TPSS gives SrMg2N2 [P-3m1] a calculated E_gap of 1.92 eV.
SCAN+rVV10 predicts that Rh3Sn [Fmmm] has a calculated E_gap of 0.00 eV.
When MgGeO3 (Pbca) is measured, the optical gap is 5.68 eV (polycrystal, 295 K, diffuse reflectance). DFT-HSE06 gives ilmenite-type MgGeO3 [R-3] a calculated E_gap of 5.78 eV.
HSE12s predicts that VBaN3 [Cmcm] (remark: doubtful) has a calculated E_gap of 0.47 eV.
DFT-HSE06 gives Cu2LiTlBr4 [I222] a calculated E_gap of 3.75 eV.
DD-RSH-CAM gives TaNS [C2/m] a calculated E_gap of 2.25 eV.
DFT-HSE06 predicts that Rb4SSe [R-3m] has a calculated E_gap of 2.77 eV.
DFT-HSE06 predicts that Sn2SrS3 [I4/mmm] (remark: doubtful) has a calculated E_gap of 0.52 eV.
vdW-DF3-opt1 gives TiHfGe2O8 [Pmmm] a calculated E_gap of 1.24 eV.
DFT-PBEsol gives Ir3RuSr8 [Pm-3m] (ε_[111] = +2%, uniaxial) a calculated E_gap of 0.00 eV.
DFT (LDA) predicts that cubic perovskite CsCaBr3 [Pm-3m] has a calculated E_gap of 4.14 eV.
HLE17 gives GaAlMgO4 [Imma] a calculated E_gap of 4.28 eV.
DFT-PBEsol predicts that CdMg2N2 [C2/m] has a calculated E_gap of 0.27 eV.
As measured, unstrained CaO (Fm-3m) has a band gap of 7.03 eV. mBJ predicts that CaO (biaxial ε∥ = +1%, (110) plane) has a calculated E_gap of 5.22 eV.
DFT-HSE06 predicts that MgSr2B2S6 [C2/m] has a calculated E_gap of 2.59 eV.
DFT (LDA) predicts that HgMg3O4 [C2/m] has a calculated E_gap of 0.99 eV.
DFT-HSE06 predicts that Sr2SbSnP [P21/m] (on the lattice of Sr2SbSnAs) has a calculated E_gap of 0.75 eV.
vdW-DF2 gives Li5Se [P-62m] a calculated E_gap of 0.00 eV.
DFT (LDA) gives NbTi3N4 [Pmmm] a calculated E_gap of 0.00 eV.
DFT-r2SCAN predicts that LiNa2BiCl6 [R3] has a calculated E_gap of 4.50 eV.
DFT-r2SCAN gives Sn2BeMgP2As2 [P1] (biaxial ε∥ = +3%, (001) plane) a calculated E_gap of 0.92 eV.
DFT-HSE06 predicts that In2YNaCl6 [R3] has a calculated E_gap of 4.63 eV.
rMS-RPBEl predicts that TiTaN2 [Pmn21] (lattice fixed to that of TaWN2) has a calculated E_gap of 0.00 eV.
DSH+SOC gives Cd4ZnS2Se3 [R3m] a calculated E_gap of 1.83 eV.